* Mo2 O5 Tl1 (C2/m): r2SCAN density ρ 7.37 g/cc, E_hull (compound itself excluded from the hull) 133 meV atom⁻¹, atomisation energy per atom 5.23 eV atom⁻¹, Fermi-level density of states 0.22 per eV per atom
* Ge6 La4 Mg7(100) surface (C2/m): r2SCAN work function Φ 3.14 eV
* O14 Rh1 Ru3 Tl4 (R-3m): r²SCAN, by a search for non-collinear orders M_tot (noncollinear) 0.00 μB per formula unit
* Mo1 Nb2 O10 Ti1 (P21): rev-vdW-DF2 net spin moment 0.00 Bohr magnetons per atom
* Hf2 O6 Ti1 (P42/mnm): r²SCANh calculated smallest direct band-gap energy E_g,dir 4.05 eV, calculated band gap with SOC 4.01 eV, density ρ 7.87 g/cc, E_hull (compound itself excluded from the hull) 51 meV atom⁻¹
* LuMnSi2 (C2/m), no spin: r2SCAN volume per atom 15.9 Å3/atom
* Co1 S14 Ti3 V4(0001) surface (P3): r2SCAN (remark: on the S side of (0001), next to S) dissociative adsorption barrier of gas-phase H2 (r2SCAN) 1.21 eV, transition-state (TS) energy for H2 splitting at the r2SCAN level 1.21 eV, H2 dissociated-state energy with the fragments next to each other (r2SCAN meta-GGA) -0.31 eV
* Ga2AlP3 (P3m1): r2SCAN formation enthalpy -0.60 eV atom⁻¹
* Mn2CoSn3 (Cmmm): r2SCAN net spin moment 1.34 Bohr magnetons per atom
* Au1 S2 Tl1 (Cmcm): HSE06 formation enthalpy -0.17 eV atom⁻¹
* Se9 Ta4 (R3m): r²SCAN+rVV10 (remark: the magnetic order is undecided) maximum local moment m_max 0.12 μB, net magnetization 0.02 T, magnitude of the spin polarisation of the Fermi-level density of states 36 %
* InNb4Te4Se4 (R3m): r²SCAN+rVV10 (remark: the magnetic order is undecided) net spin moment 0.08 Bohr magnetons per atom
* N7 Ti5 (P4/mmm): r2SCAN volume per atom 10.2 Å3/atom
* I1 In1 Pb2 Te2(041) surface (Cmcm): r²SCAN+rVV10 γ_surf 0.27 J m⁻²
* Mg4NiRh6Bi6 (Im-3m), (100) surface, no spin: r²SCAN+rVV10 (remark: perhaps lowered by a distortion) γ_surf 1.06 J m⁻²
* Ga1 Te3 Tm4 (P2/c): PBEsol formation enthalpy -1.15 eV atom⁻¹
* Ba2Pa2O7 (Fd-3m), (110) surface: r2SCAN γ_surf 1.26 J m⁻²
* Si4 Y5(101) surface (Pnma): LDA γ_surf 1.39 J m⁻²
* Al1 Ga1 Li2 O4 (R-3m): HSE06 volume per atom 8.4 Å3/atom
* Ag2In2TiTe4 (P42/mcm): r²SCAN+rVV10 net spin moment 0.00 Bohr magnetons per atom
* ordered SnSe0.5S0.5 (Pmc21): r²SCAN+rVV10 hydrogenic acceptor ionization energy E_A 9.1 meV, effective Bohr radius of a hydrogenic acceptor 26.3 Å, hydrogenic donor binding energy 4.5 meV, orbit radius of a donor electron in the hydrogenic model 52.2 Å, ε_static (point-charge screening) 29.8
* Pt2AgAu3 (Cmcm), (011) surface: r²SCAN+rVV10 γ_surf 1.63 J m⁻²
* As2 Cs1 Mn1 Na1 O6 (P21): r²SCAN+U volume per atom 18.4 Å3/atom
* NaVO3 (Pbcn): r2SCAN net spin moment 0.00 Bohr magnetons per atom
* C1 Cd2 O4 (Pnma): HSE06 calculated smallest direct band-gap energy E_g,dir 3.29 eV, calculated band gap with SOC 3.29 eV, density ρ 5.39 g/cc, E_hull (compound itself excluded from the hull) 52 meV atom⁻¹
* 2H-WTe2 (P63/mmc): the RPA on two polymorphs (on r²SCAN's orbitals) ΔE_RPA (this structure minus the other) -1 meV atom⁻¹
* Ag1 La16 Ni7 O32 (P-1): r²SCAN+U volume per atom 13.9 Å3/atom
* LaLuSe3 (Cmcm): DD-r²SCANH with spin-orbit coupling energy by which the lowest direct gap exceeds the band gap with the DD-r2SCANH functional 0.56 eV
* Sr2FeTiO6 (P4/mmm), species: O2, start: crystal: r²SCANh (remark: the crystal is unstable) ΔE for O2 release 0.50 eV per molecule
* CaHf4O9 (P-1): r2SCAN formation enthalpy -3.75 eV atom⁻¹
* Ba1 Ca1 H2 S2 Sr1(110) surface (I4mm): r2SCAN (remark: may be polar) γ_surf 0.79 J m⁻²
* Ge1 O5 Y2 (C2/c): r2SCAN volume per atom 14.1 Å3/atom [experiment: volume = 14.09 Å³/atom (300 K, diffraction)]